Simulation summary

- B<sub>2</sub>NP (space group No. 156), under biaxial strain of +1.5% in the (0001) plane: GW (G0W0 from PBE) calculated E<sub>gap</sub> 1.51 eV
- hexagonal Li<sub>3</sub>P, under biaxial strain of +2% in the (11-20) plane: LDA calculated E<sub>gap</sub> 0.57 eV
- ordered Sc<sub>0.75</sub>Al<sub>0.25</sub>N (space group No. 139), under biaxial strain of -1% in the (001) plane: PBE calculated E<sub>gap</sub> 0.32 eV
- CuAu-ordered Ga<sub>0.5</sub>Al<sub>0.5</sub>As: HSE06@PBE calculated E<sub>gap</sub> 1.78 eV
- Al<sub>3</sub>BN<sub>2</sub>P<sub>2</sub> (space group No. 115): LDA calculated E<sub>gap</sub> 0.19 eV
- chalcopyrite GaAgTe<sub>2</sub>: PBE+D3 calculated E<sub>gap</sub> 0.33 eV [experimental value: band gap = 1.35 eV (chalcopyrite)]
- Ga<sub>2</sub>InP<sub>3</sub> (space group No. 119): SCAN calculated E<sub>gap</sub> 1.63 eV
- rock-salt CaTe (space group Fm-3m), -1% biaxial strain in the (111) plane: GW (G0W0 from PBE) calculated E<sub>gap</sub> 2.66 eV [experimental value: unstrained CaTe (Fm-3m): optical gap = 4.1 eV]
- AlPtLi<sub>2</sub> (space group No. 216): rSCAN calculated E<sub>gap</sub> 0.00 eV
- CuAu-ordered Ga2PAs (space group P-4m2), +2.25% biaxial strain in the (001) plane, other dimensions held: GW (G0W0 from PBE) calculated E<sub>gap</sub> 1.42 eV [experimental value: unstrained Ga2PAs (alloy, F-43m): band gap = 2.0 eV (300 K)]
- CsCl-type KCl: GW (G0W0 from PBE) calculated E<sub>gap</sub> 7.91 eV [experimental value: KCl (phase not stated): band gap = 8.7 eV (crystal band edge)]
- B32 ZnLi, +1.8% [001]/[110] shear strain: r²SCAN calculated E<sub>gap</sub> 0.00 eV
- zinc-blende CdSe (space group No. 216): HSE06@PBE calculated E<sub>gap</sub> 1.37 eV [experimental value: band gap = 1.7 eV (zincblende, 300 K)]
- KI (space group Fm-3m): MS2 calculated E<sub>gap</sub> 4.67 eV [experimental value: band gap = 6.0 eV (rocksalt)]
- wurtzite GaN (space group P63mc), -3% uniaxial strain along [0001]: PBEsol calculated E<sub>gap</sub> 1.95 eV [experimental value: unstrained GaN (2H, P63mc): band gap = 3.44 eV (direct)]
- CaF<sub>2</sub> (space group No. 225), +1.5% axial strain in the [001] direction: GW (G0W0 from PBE) calculated E<sub>gap</sub> 10.60 eV [experimental value: unstrained CaF2 (Fm-3m): optical gap = 11.11 eV (single crystal, synchrotron normal-incidence reflectance)]
- AlAg<sub>2</sub>Ni (space group No. 216): PBE calculated E<sub>gap</sub> 0.00 eV
- Al<sub>2</sub>LaSb<sub>2</sub> (space group No. 164): WC calculated E<sub>gap</sub> 0.00 eV
- ZnSe, +2% [111] uniaxial strain, lateral dimensions fixed: HSE06@PBE calculated E<sub>gap</sub> 2.25 eV [experimental value: ZnSe (F-43m): band gap = 2.7 eV (p-type)]
- NaNGeO (space group No. 160): SCAN calculated E<sub>gap</sub> 0.69 eV
- LiNi3H4 (space group Pm-3m): PBEsol calculated E<sub>gap</sub> 0.00 eV
- rock-salt SrS: HSE06@PBE calculated E<sub>gap</sub> 3.47 eV [experimental value: band gap = 4.3 eV (rock salt, indirect)]
- AlH3 (space group R-3c), +2% biaxial strain in the (10-10) plane: GW (G0W0 from PBE) calculated E<sub>gap</sub> 4.30 eV [experimental value: unstrained AlH3 (R-3c): optical gap = 3.72 eV (powder, UV-vis diffuse reflectance absorption edge)]
- Li2O (space group Fm-3m), -1.2% biaxial strain in the (111) plane: HSE06@PBE calculated E<sub>gap</sub> 6.68 eV [experimental value: unstrained Li2O (Fm-3m): band gap = 8.0 eV (single crystal)]
- AlSrGeH (space group No. 156): LDA calculated E<sub>gap</sub> 0.45 eV
- K<sub>2</sub>Se (space group No. 225), constrained to the K<sub>2</sub>Te lattice: HSE06@PBE calculated E<sub>gap</sub> 2.57 eV
- AuLi<sub>3</sub> (space group No. 225), +3% axial strain in the [001] direction: PBEsol calculated E<sub>gap</sub> 0.00 eV
- cubic BaF2 (space group Fm-3m), +3% uniaxial strain along [110], other dimensions held: HSE06@PBE calculated E<sub>gap</sub> 8.74 eV [experimental value: unstrained BaF2 (Fm-3m): band gap = 10.5 eV]
- CaZn2Sb2 (space group P-3m1), at 3 GPa: PBE calculated E<sub>gap</sub> 0.00 eV [experimental value: CaZn2Sb2 (P-3m1) at ambient pressure: band gap = 0.26 eV (polycrystal, thermal gap from the Seebeck maximum)]
- rock-salt NaCl (space group Fm-3m): PBE+D3(BJ) calculated E<sub>gap</sub> 5.30 eV [experimental value: band gap = 8.77 eV (direct)]
- TaWTi2 (space group Fm-3m): r²SCAN calculated E<sub>gap</sub> 0.00 eV
- AgTi<sub>2</sub> (space group No. 139), under biaxial strain of -1.5% in the (001) plane: PBEsol calculated E<sub>gap</sub> 0.00 eV